crystal; symmetry; system; functional; remark; result; experiment
GaGeSb; P-3m1; (01-14) surface; r2SCAN+rVV10; -; work function φ 4.55 eV; -
Ba2GaMg16; C2/m; -; DFT-r2SCAN; -; formation energy per atom -0.10 eV atom⁻¹; -
CdHf6N4; Cmcm; -; DFT-r2SCAN; -; volume per atom 14.2 A^3/atom; -
Mo3Nb4Ti; P4mm; -; DFT-r2SCAN; -; "rigidity modulus 36 GPa; Young's modulus of elasticity 100 GPa"; -
BLaNi4(11-22); P6/mmm; no spin; DFT-r2SCAN; -; work function φ 3.51 eV; -
barium metavanadate(131); C222; -; DFT-r2SCAN; -; surface energy γ 0.59 J/m2; -
Mo2O9Zn3; P2_1/m; -; DFT-HSE06; -; "theoretical Eg (direct) 4.87 eV; volumetric mass density 4.20 g/cc; energy above the lowest-energy combination of other phases -2 meV per atom"; -
Ag2Au4Sr(211); I4/mmm; -; DFT-r2SCAN; -; work function φ 4.02 eV; -
MnCo5Ga4; P4/mmm; (105) surface; DFT-r2SCAN; -; surface energy γ 1.80 J/m2; -
AsCdSbSn(010); Cc; sites: 1; RPA, on RPBE's structures; -; RPA adsorption energy of CH3 0.51 eV; -
niobium(IV) selenide; Pmmn; -; r2SCAN+rVV10; -; "sliding energy barrier 2.67 meV/Å²; barrier height for layer gliding (at the higher-barrier gap where there are two) 2.67 meV/Å²"; -
InS8Zr4(0001); R-3m; -; the study of adsorption in HSE06 (starting from r2SCAN's structures); -; HSE06 adsorption energy of H 1.00 eV; -
germanium(II) selenide(010); Cmcm; -; r2SCAN+rVV10; the crystal distorts in a learned potential; "depth of the conduction band minimum below the vacuum level in semilocal DFT 3.98 eV; ionisation potential from a semi-local functional 4.46 eV"; "GeSe (Pnma): electron affinity = 4.27 eV (ionisation energy less the band gap); GeSe (orthorhombic layered, Pnma): ionisation energy = 5.48 eV (XPS)"
La4Mg(001); I4/mmm; -; DFT-r2SCAN; -; surface energy γ 0.77 J/m2; -
BiPd2Tb5; I4/mcm; -; DFT-r2SCAN; -; "volumetric mass density 9.62 g/cc; energy above the lowest-energy combination of other phases 7 meV per atom; total DOS at the Fermi energy 0.72 per eV per atom"; -
TiNbSn; Cmcm; -; DFT-r2SCAN; -; volume per atom 18.7 A^3/atom; -